- Hf2SnS4TeSe (Cm): LDA (remark: doubtful: it includes the strain energy of another functional's geometry) E<sub>form</sub> -1.1 eV atom⁻¹
- As<sub>2</sub>STe<sub>2</sub> (R-3m, no. 166), at p = 4 GPa: GW (G0W0 from HSE06) calculated E<sub>gap</sub> 0.6 eV
- Ca2BN2Br (R-3m), on the lattice of Ca2BN2Cl: r²SCAN nearest-neighbor distance averaged over all atoms 1.951 Å, mean distance between the bromine site and the 6 closest atoms 3.035 Å
- Ag<sub>3</sub>PS<sub>4</sub> (Pmn2<sub>1</sub>, no. 31), ε<sub>biax</sub> = +0.5% in the (100) plane: r²SCAN volume 22 Å³/atom; vs measured: unstrained Ag3PS4 (Pmn21): volume = 21.32 Å³/atom (diffraction)
- La<sub>2</sub>Ir intermetallic (P-3m1, no. 164): SOGGA average DOS within approximately ±0.2 eV of the Fermi level 0.757 states/eV per atom, avg. Fermi velocity v<sub>F</sub> 4.207 10⁵ m/s, intraband plasma frequency ω<sub>p</sub> (isotropic average) 3.446 eV, in-plane Drude plasma frequency 3.481 eV, c-axis Drude plasma frequency 3.376 eV, direction-averaged ρλ 21.06 10⁻¹⁶ Ω m²
- Nb<sub>4</sub>Pt intermetallic (Fmmm, no. 69): r²SCAN lowest zone-center optical phonon frequency (negative if imaginary) 52.77 cm-1
- HfZr<sub>4</sub> intermetallic (Immm, no. 71): HSE06 (remark: doubtful: the cells may differ in a second way, such as a distortion that only some of them made, so their differences needn't come from the stated change; without LO-TO splitting) highest phonon wavenumber at q = 0 (without LO–TO splitting) 179 cm-1
- Ti3Mo2Si2C7 (R3m), -2.25% biaxial strain in the (0001) plane, other dimensions held: r2SCAN+rVV10 elastic strain energy 18.07 meV/atom, mean in-plane normal stress in the tension-positive convention -11.03 GPa
- As<sub>2</sub>Ba<sub>3</sub>P (P-62m, no. 189): vdW-DF3-opt1 harmonic mean of the directional hole effective masses 0.678 m_0
- BaLaS2F (P4/nmm), +0.5% biaxial strain in the (100) plane: GGA-PBEsol calculated smallest direct gap 0.342 eV
- LiMgPtSn intermetallic (F-43m, no. 216): r²SCAN resistivity ρ at 300 K 9 μΩ·cm
- Cl<sub>2</sub>Kr (P4<sub>2</sub>/mnm, no. 136): evGW0@r2SCAN calculated E<sub>gap</sub> 8.0 eV
- VPd<sub>3</sub> intermetallic (Pm-3m, no. 221), ε<sub>biax</sub> = +2.4% in the (111) plane: MEAM (force field) (remark: not the ground state; without LO-TO splitting) highest phonon wavenumber at q = 0 (without LO–TO splitting) 264 cm-1
- C<sub>5</sub>P<sub>4</sub> (R3c, no. 161), at p = 1 GPa: HSE06+D3(BJ) lowest zone-center optical phonon frequency (negative if imaginary) 43.02 cm-1
- CdPbBr6 (R-3): DD-r2SCANH calculated smallest direct gap 1.220 eV
- rubidium potassium selenide (RbKSe<sub>6</sub>) (C2/m, no. 12): r²SCAN lowest zone-center optical phonon frequency (negative if imaginary) -34.78 cm-1